DFT results

[GGA-PBEsol] Nb3Al4 (I4/mmm): atomic volume = 16.7 Å^3/atom
[GGA-PBEsol] tin(IV) oxide (C2/m): atomic volume = 12.9 Å^3/atom [lab value: SnO2 (P42/mnm): volume 11.92 Å³/atom (diffraction)]
[OFR2] UCuP2 (P4/nmm): atomic volume = 16.5 Å^3/atom
[r²SCAN] SrCd2N2 (P-3m1): atomic volume = 16.7 Å^3/atom
[r²SCAN] Ni2Au3CuSn6 (P-31c), at 12 GPa: atomic volume = 18.1 Å^3/atom
[HSE06] Sb2InSn (Cmmm): atomic volume = 28.2 Å^3/atom
[r²SCAN] Al4GeSb2Se (I-42m): atomic volume = 26.6 Å^3/atom
[PET-OMAD-S (machine-learned potential)] WMo2Si2C5 (R3m): atomic volume = 11.7 Å^3/atom
[r²SCAN] Y2ScGaN4 (Cmmm): atomic volume = 12.9 Å^3/atom
[WC] SnWS4 (Pmma) (remark: doubtful: the cells may differ in a second way, such as a distortion that only some of them made, so their differences needn't come from the stated change): atomic volume = 20.4 Å^3/atom
[r²SCAN+D3(BJ)] ordered GaTeCl0.5Br0.5 (P1), Cm order: atomic volume = 32.0 Å^3/atom
[HSE06+D3(BJ)] C24H12Cl4N4O2S8 (P-1), at 1 GPa: atomic volume = 11.9 Å^3/atom [lab value: C24H12Cl4N4O2S8 (P-1) at ambient pressure: volume 13.26 Å³/atom (293 K, diffraction)]
[LAK] ScAl4N5 (Immm), -2.4% biaxial strain in the (001) plane: atomic volume = 8.7 Å^3/atom
[r²SCAN] TiNbNi2Zn2 (P-3m1), +1.5% biaxial strain in the (0001) plane: atomic volume = 13.7 Å^3/atom
[MACE-MPA-0 (machine-learned potential)] LiZrPdAl (P-43m): atomic volume = 16.3 Å^3/atom
[r²SCAN] ordered K1.5Rb1.5H2Cl (C2): atomic volume = 28.4 Å^3/atom
[r²SCAN] In3Ga4P4As3 (R3m): atomic volume = 23.7 Å^3/atom
[r²SCAN] ordered W0.5Mo0.5 (Cmm2), +3% biaxial strain in the (001) plane: atomic volume = 16.4 Å^3/atom
[r²SCAN+rVV10] MoOBrCl3 (P1): atomic volume = 23.7 Å^3/atom
[PET-OMat-S (machine-learned potential)] Y2Au4In3 (P-3m1): atomic volume = 22.2 Å^3/atom
[vdW-DF3-opt2] PbHgSe2 (I-42d): atomic volume = 34.6 Å^3/atom
[r²SCAN+D3(BJ)-ATM] LiH4PCO3 (P21/c), -1.2% uniaxial strain along [010]: atomic volume = 9.7 Å^3/atom [lab value: unstrained LiH4PCO3 (P21/c): volume 9.95 Å³/atom (85 K, diffraction)]
[GGA-PBEsol] Ta4VFe5 (P4/mmm): atomic volume = 13.4 Å^3/atom
[vdW-DF3-opt2] MgPtNiIn (F-43m), -1% uniaxial strain along [111]: atomic volume = 15.6 Å^3/atom
[MS1] ordered Sn0.5Si0.5P (I-42d): atomic volume = 21.6 Å^3/atom
[PET-OMat-S (machine-learned potential)] Ti2Mo2C3 (R-3m): atomic volume = 11.5 Å^3/atom
[GGA-PBEsol] Co4Ag3In3Sn2 (R3m) (remark: not the ground state): atomic volume = 18.1 Å^3/atom
[PET-OMat-S (machine-learned potential)] ordered HgGeSe0.5S0.5 (Fmm2) (remark: doubtful: it relaxed to a cell whose proportions differ from the given one's by over 8%): atomic volume = 28.2 Å^3/atom
[rev-vdW-DF2] PdCoO2 delafossite: atomic volume = 10.4 Å^3/atom
[MACE-MPA-0 (machine-learned potential)] SrGaP2O8 (C2/m): atomic volume = 13.3 Å^3/atom
[PET-OMat-S (machine-learned potential)] MoPt3 (P63/mmc): atomic volume = 15.5 Å^3/atom
[HSE12s+SOC] ordered SrAgP0.5Sb0.5 (P-6m2), +4.5% biaxial strain in the (10-10) plane: atomic volume = 27.9 Å^3/atom